{"formula": "Cu₂HgS₄Si", "sg": "Pmn2₁, #31", "case": "As-on-Si substitution, site fraction 1/4", "xc": "HSE06 hybrid DFT", "remark": "doubtful: a missing or small moment may come from starting with too little spin, or none", "calculated widest band gap in the vicinity of the Fermi level [eV]": 0.855, "calculated electronic gap between occupied and empty levels [eV]": 0.000}
{"formula": "AlB₂Rh₅Sc₂", "sg": "P4/mbm, #127", "case": "neutral Rh vacancy (4-fold site), 40-atom supercell", "xc": "DFT (PBEsol)", "calculated electronic gap between occupied and empty levels [eV]": 0.000}
{"formula": "perovskite F₃KNi", "sg": "Pm3̄m, #221", "case": "neutral Ni vacancy, 40-atom cell, chemical potentials of the pure elements", "xc": "r2SCAN meta-GGA", "remark": "doubtful: two programs disagree under PBEsol", "formation energy E_f [eV]": 4.89}
{"formula": "Se₈VZr₃", "sg": "R3̄m, #166", "xc": "r²SCAN+D3(BJ)", "magnetization M [μB/atom]": 0.09}
{"formula": "(110) F₆Fr₂LuRb surface", "sg": "Fm3̄m, #225", "case": "10.2-Å-thick slab", "xc": "r²SCAN+D3(BJ)-ATM", "surface energy [J/m^2]": 0.36}
{"formula": "FePd2Ni5", "sg": "Pbam", "case": "neutral Ni-on-Fe antisite, 32-atom cell", "xc": "r2SCAN meta-GGA", "average outward relaxation of the first-neighbor shell around the defect [Å]": -0.005, "maximum displacement of a host atom from its unrelaxed position [Å]": 0.031}
{"formula": "Cd₃O₄Zn", "sg": "Pmn2₁, #31", "expt.": "Cd3O4Zn (alloy, Fm-3m): optical gap = 2.8 eV", "xc": "LC-ωPBE", "calculated widest band gap in the vicinity of the Fermi level [eV]": 6.459, "calculated electronic gap between occupied and empty levels [eV]": 6.459}
{"formula": "Sr2FeTaO6", "sg": "P21/c", "case": "(010) surface, 5.6 Å film", "xc": "r2SCAN meta-GGA", "remark": "not the ground state", "ionization energy [eV]": 3.82}
{"formula": "Se₂TeTi", "sg": "Pm, #6", "xc": "r²SCAN+D3(BJ)", "average distance from Se to its 4 nearest neighbors [Å]": 2.715, "average distance from Te to its 4 nearest neighbors [Å]": 2.822}
{"formula": "Ga₄GeSb₂Se", "sg": "I4̄2m, #121", "case": "S-on-Sb substitution, site fraction 1/10", "xc": "HSE06 hybrid DFT", "calculated electronic gap between occupied and empty levels [eV]": 0.000}
{"formula": "HfS₂Se₂V", "sg": "Pm, #6", "case": "2D form, 1L", "xc": "HISS", "remark": "doubtful", "work function Φ [eV]": 6.94}
{"formula": "(0001) NiSbSn surface", "sg": "R3̄m, #166", "case": "21.1-Å-thick slab", "xc": "rMS-RPBEl", "density of states within about 0.2 eV of the Fermi energy [states/eV per atom]": 0.498}
{"formula": "Mn₃Ni₂O₈", "sg": "C2/m, #12", "case": "Fe-on-Ni substitution, site fraction 1/8", "xc": "r2SCAN meta-GGA", "substitutional energy [eV]": -0.62}
{"formula": "Mn2B", "sg": "Fddd", "case": "(010) surface, 7.1 Å film", "xc": "r2SCAN meta-GGA", "remark": "doubtful: the cells may be in different spin or electronic states, so their differences needn't come from the stated change", "surface energy [J/m^2]": 3.73}
{"formula": "NbGa", "sg": "I41/amd", "case": "(001) surface, 19.7 Å film", "xc": "HSE06 hybrid DFT", "work function Φ [eV]": 4.03}
{"formula": "RbAgH2Br4", "sg": "I222", "xc": "TASK", "calculated direct gap Eg,dir [eV]": 4.991}